First-principles data

According to DFT-LDA, CaMnO3 [Pm-3m] (at 2.5 GPa) has a largest spin moment on one atom of 2.102 μB. As measured, CaMnO3 (perovskite, Pnma) at ambient pressure has an ordered moment of 2.7 μB (for Mn, 97% of Mn as Mn4+).
According to GGA-PBE, an ultrathin sheet of tungsten sulfide selenide (uniaxial strain of +0.75% parallel to the shortest primitive vector) has a hole mass (harmonic mean over directions) of 0.436 m_e, an energy relative to the unstrained cell of 0.618 meV/atom and a uniaxial stress, positive in tension of 0.924 N/m.
At the GGA-PBE level, ordered In₀.₈₇₅Al₀.₁₂₅N [#6] (+0.5% isotropic strain within the (001) plane) shows a theoretical band gap of 0.00 eV.
According to rev-vdW-DF2, Ge₃SO₆ [#11] has a mean distance from the Ge site to its first shell of neighbours of 2.114 Å.
At the r2SCAN+rVV10 level, cubic strontium difluoride [#225] shows a volume of 16.0 Å³ per atom. Experimentally, it has a volume of 16.26 Å³/atom (diffraction).
According to r2SCAN+rVV10, lead(II) zirconate [#38] (remark: doubtful: it includes the strain energy of another functional's geometry) has a formation energy of -2.82 eV per atom.
According to r2SCAN meta-GGA, germanium carbide [#156] (-1.5% isotropic strain within the (0001) plane) has a hole mass (harmonic mean over directions) of 0.443 m_e, an energy relative to the unstrained cell of 8.838 meV/atom and a mean in-plane stress, positive in tension of -8.172 GPa.
According to DFT-LDA, CdSn₂As₂ [#166] has a formation energy of -0.07 eV per atom.
At the GGA-PBE level, Mn2FeO3 [P-3m1] shows a volume of 10.6 Å³ per atom.
At the GGA-PBE level, Sc₂Pt₃Si₂ [#55] ((010) biaxial strain, ε∥ = +2.25%, ε⊥ = 0) shows a mean distance to the nearest neighbour of 2.571 Å, a shortest distance from Pt to its first shell of neighbours of 2.435 Å and a longest distance from Pt to its first shell of neighbours of 2.577 Å.
According to r2SCAN+rVV10, MgMnSe₂ [#115] (remark: doubtful) has a hole mass (harmonic mean over directions) of 1.297 m_e.
At the GGA-PBE level, NbMoO₅ [#38] (at a pressure of 8 GPa) shows a longest distance from O to its first shell of neighbours of 2.072 Å and a change in volume of -4.021 %.